monoclinic Lu1 Na1 O6 Si2 (No. 15) by r2SCAN => volume per atom 12.2 A^3/atom
tetragonal Nd1 Ru1 Si1 (No. 129) by PBE => volume per atom 20.7 A^3/atom; vs lab value: volume 19.98 Å³/atom (diffraction)
monoclinic Bi2 Li8 O7 (No. 12) by r2SCAN => volume per atom 11.9 A^3/atom
L21 Ni2VGa by r²SCAN+rVV10 => volume per atom 11.7 A^3/atom; vs lab value: volume 12.23 Å³/atom (diffraction)